DFT results

At the PET-OMat-S (machine-learned potential) level, AgNi2IO6 [R3] ((0001) in-plane biaxial strain of +2%) (remark: not the ground state) shows an average volume per atom of 12.2 Å³ per atom.

At the r²SCAN level, Pd3Ge [Pmmn] shows an average volume per atom of 14.8 Å³ per atom.

According to Stillinger-Weber (force field), CdHgZnTe3 [P3m1] has an average volume per atom of 31.9 Å³ per atom.

According to EAM (force field), Ag7Cu [P4/mmm] (-1% biaxial strain in the (110) plane) has an average volume per atom of 16.3 Å³ per atom.

At the r²SCAN level, Ga2AlB2As5 [Cm] ((010) in-plane biaxial strain of -1%) shows an average volume per atom of 18.6 Å³ per atom.

At the r2SCAN+rVV10 level, Ca3CoC4 [C2/m] shows an average volume per atom of 15.1 Å³ per atom.

At the PBEsol level, Zr3Pd5 [P4/mmm] shows an average volume per atom of 17.1 Å³ per atom.

At the HSE06 level, TiGa7 [Fm-3m] ((001) in-plane biaxial strain of +0.5%) shows an average volume per atom of 16.9 Å³ per atom.

At the PBEsol level, YPtP [P-6m2] shows an average volume per atom of 18.5 Å³ per atom.

At the PET-OMat-S (machine-learned potential) level, MgNi2Te3 [P6_322] ((0001) in-plane biaxial strain of +0.8%) shows an average volume per atom of 21.2 Å³ per atom.

At the r²SCAN level, Fe3N2 [I4/mmm] (AFM stacking of FM (100) layers) shows an average volume per atom of 9.9 Å³ per atom.

At the r2SCAN-L level, cubic antiperovskite Ca3GeO [Pm-3m] (at 2 GPa) shows an average volume per atom of 20.1 Å³ per atom. In experiments on Ca3GeO (Pm-3m) at ambient pressure, the volume is 21.14 Å³/atom (diffraction).

At the PET-OMat-S (machine-learned potential) level, LiNbIrAl [P-42m] shows an average volume per atom of 15.0 Å³ per atom.

According to r²SCAN, In2Ga2N3As [P3m1] (+1.6% strain applied along the [0001] axis) has an average volume per atom of 16.2 Å³ per atom.

At the HSE06 level, Zr2S [P6_3/mmc] shows an average volume per atom of 20.1 Å³ per atom.

At the PBEsol level, Ag2HgSiS4 [Pmn2_1] ((001) in-plane biaxial strain of -3%) shows an average volume per atom of 21.0 Å³ per atom.